{"formula": "CaAu6Ge2", "sg": "P6/mmm", "xc": "r2SCAN meta-GGA", "volume [Å³/atom]": 21.8}
{"formula": "gamma-In₂Se₃", "sg": "P6₁, No. 169", "xc": "r2SCAN+rVV10", "volume [Å³/atom]": 28.9, "measured": "volume = 28.22 Å³/atom (diffraction)"}
{"formula": "LiPd₂Sn", "sg": "Fm-3m, No. 225", "xc": "r2SCAN meta-GGA", "volume [Å³/atom]": 15.6, "measured": "volume = 15.36 Å³/atom (diffraction)"}
{"formula": "Gd3YO6", "sg": "Ia-3", "xc": "r2SCAN+rVV10", "volume [Å³/atom]": 15.4}
{"formula": "FNb₁₆O₂₄", "sg": "P-1, No. 2", "case": "spin polarization neglected", "xc": "r2SCAN meta-GGA", "volume [Å³/atom]": 11.2}
{"formula": "La3BiS6", "sg": "P21/m", "xc": "r2SCAN meta-GGA", "volume [Å³/atom]": 24.9}
{"formula": "ilmenite-type O₃SnZn", "sg": "R-3, No. 148", "xc": "HSE06 hybrid DFT", "volume [Å³/atom]": 11.4}
{"formula": "chalcopyrite CuAlSe2", "sg": "I-42d", "xc": "HSE06+D3", "volume [Å³/atom]": 21.0, "measured": "volume = 21.54 Å³/atom (diffraction)"}
{"formula": "orthorhombic O₁₂Sc₂W₃", "xc": "r2SCAN meta-GGA", "volume [Å³/atom]": 18.4, "measured": "volume = 18.19 Å³/atom (50 K, diffraction)"}
{"formula": "Ba24RuMo7O48", "sg": "P-1", "xc": "r2SCAN meta-GGA", "volume [Å³/atom]": 16.1}
{"formula": "Ba₂GaInO₅", "sg": "Imma, No. 74", "xc": "r2SCAN+rVV10", "volume [Å³/atom]": 15.6}
{"formula": "NbO₁₂P₃Sn", "sg": "R3, No. 146", "case": "spin polarization neglected", "xc": "r2SCANh", "volume [Å³/atom]": 14.1}